| formula | symmetry | system | observed | method | remark | net magnetic moment μ [μB per atom] |
|---|---|---|---|---|---|---|
| cubic intermetallic HfFeAg₄ | No. 216 | - | - | PBEsol | - | 0.3 |
| rhombohedral NaTmSe₂ (sodium thulium selenide) | No. 166 | - | - | r2SCAN | - | 0.5 |
| orthorhombic intermetallic VAu₂ | No. 71 | - | - | vdW-DF-cx | - | 0.6 |
| Mn6CoNi | P-6m2 | 1 + 1 superlattice | - | BEEF-vdW | - | 0.1 |
| monoclinic SrCaVO₃ (strontium calcium vanadium oxide) | No. 10 | (1+1) SL | - | mTASK | not the ground state | 0.5 |
| orthorhombic intermetallic TiAg | No. 51 | - | - | PBEsol+SOC | doubtful: the result may owe much to the strain of another method's geometry | 0.5 |
| monoclinic NaLiTiCrSe₄ | No. 3 | (2+2) SL | - | PBEsol+SOC | - | 0.5 |
| tetragonal intermetallic FeCo₂Pt₂Pd₃ | No. 129 | (2+2) SL | - | PBEsol+SOC | - | 1.0 |
| tetragonal intermetallic MnPdAl₂ | No. 123 | - | - | BEEF-vdW | - | 0.5 |
| tetragonal NdPt₂SiGe | No. 107 | (1+1) SL | - | PBEsol | - | 0.7 |
| wolframite-type manganese(II) molybdate | - | - | - | SCAN+rVV10 | not the ground state | 0.8 |
| monoclinic MgMnMo₂O₈ (magnesium manganese molybdenum oxide) | No. 3 | (1+1) SL | - | AM05+SOC | - | 0.4 |
| orthorhombic intermetallic LaScW₂Fe₂ | No. 53 | (2+2) SL | - | r2SCAN | doubtful: it relaxed to a cell whose proportions differ from the given one's by over 8% | 0.6 |
| orthorhombic CoCuF₄ (cobalt copper fluoride) | No. 65 | (1+1) SL | - | r2SCAN | - | 0.7 |
| rhombohedral intermetallic V₃Cr₃Au₂ | No. 155 | (1+1) SL | - | r2SCAN | - | 0.4 |
| tetragonal GdZn₂SiGe | No. 123 | (1+1) SL | - | PBEsol | - | 1.4 |
| hexagonal intermetallic CaFeRuNi₃ | No. 191 | (1+1) SL | - | LDA | - | 0.7 |
| cubic intermetallic FeCo₂Zn | No. 225 | - | - | WC | - | 1.2 |
| tetragonal intermetallic CrFeIr₆ | No. 123 | (1+1) SL | - | SCAN | - | 0.6 |
| cubic intermetallic TiCo | No. 221 | - | - | WC | doubtful | 0.4 |
| UPS | P4/nmm | - | saturation moment per atom = 0.3467 μB (5 K, spontaneous moment from easy-axis magnetisation) | LDA | - | 0.6 |
| orthorhombic intermetallic CoAgCu₄ | No. 38 | (1+1) SL | - | PBEsol | - | 0.2 |
| MnCoPtGa | F-43m | - | - | mBEEF | - | 1.3 |
| trigonal intermetallic Ru₆Co₄CuNi | No. 156 | (2+2) SL | - | r2SCAN | - | 0.7 |